Calculated properties

At the PBE0 level, Ga2AlAs3 [I-4m2] (on the lattice of In2AlAs3) shows a calculated smallest direct gap of 1.127 eV.
At the r2SCAN level, sodium indate [P6_3/mmc] (on the lattice of CuInO2) shows a calculated energy gap of 1.48 eV. Experiment gives unstrained NaInO2 (R-3m) a band gap of 3.85 eV (powder, diffuse reflectance).
At the PBEsol level, T2-MgAl2C2 [P-3m1] (+1.6% biaxial strain in the (11-20) plane) shows a bulk elastic modulus of 125 GPa.
At the HSE06@PBE level, w-boron nitride [P6_3mc] shows a calculated energy gap of 6.59 eV. As measured, BN (phase not stated) has a band gap of 6.4 eV (300 K, indirect).
According to GFN1-xTB (tight binding), β-carborundum (-2.4% uniaxial strain along [110]) has an effective mass of electrons of 0.43 m_0. When unstrained SiC (zincblende, F-43m) is measured, the electron mass is 0.31 m_e.
At the PET-OMat-S+D3(BJ) (machine-learned potential) level, InAl2As3 [P3m1] shows an orientation-averaged phonon thermal conductivity at 300 K of 19.24 W/(m K), a basal-plane (⊥ c) lattice thermal conductivity at T = 300 K of 22.69 W/(m K), a c-axis lattice thermal conductivity at 300 K of 12.34 W/(m K) and an orientation-averaged phonon thermal conductivity at 300 K for isotopically pure material of 19.25 W/(m K).
According to SCAN, In2PN [P-4m2] (remark: doubtful: it includes the strain energy of another functional's geometry) has a mixing energy relative to InP and InN in the F-43m structure of 157.5 meV/atom.
At the PET-OMAD-S (machine-learned potential) level, YAu2 [I4/mmm] (on the lattice of ScAu2) shows a frequency of the lowest Γ-point optical mode (negative values denote imaginary frequencies) of 116.3 cm-1.
According to PBEsol, B2 MgSc has an average volume per atom of 22.6 Å³/atom.
According to PBEsol, NaLi2Sb [Fm-3m] (at 5 GPa) (remark: without LO-TO splitting) has a highest Γ-point phonon frequency of 352 cm-1.
According to PBEsol, ordered Cd0.5Zn0.5O [P3m1] has a polycrystalline shear modulus in the Voigt-Reuss-Hill approximation of 24.24 GPa, an E_VRH of 67.99 GPa, an elastic constant C11 of 142.8 GPa, an elastic constant C12 of 92.50 GPa, an elastic constant C13 of 97.75 GPa and an elastic constant C33 of 200.3 GPa.
According to PET-MAD-S 1.6 (machine-learned potential), HfTaNbN3 [I4mm] has a bulk elastic modulus of 249 GPa.
According to PBE+D3(BJ)+SOC, cubic caesium calcium bromide has an effective mass of electrons of 0.33 m_0.
At the PET-OMAD-S (machine-learned potential) level, bismuth oxyselenide [I4/mmm] (+1.5% biaxial strain in the (001) plane) shows a strain energy per atom of 6.679 meV/atom and a mean biaxial stress (tension positive) of 3.593 GPa.
At the PET-OMat-S (machine-learned potential) level, PdPtGe [I-4m2] shows a bulk elastic modulus of 155 GPa.
According to SevenNet-l3i5 (machine-learned potential), Ru2RhPt [I4/mmm] (remark: without LO-TO splitting) has a highest Γ-point phonon frequency of 195 cm-1.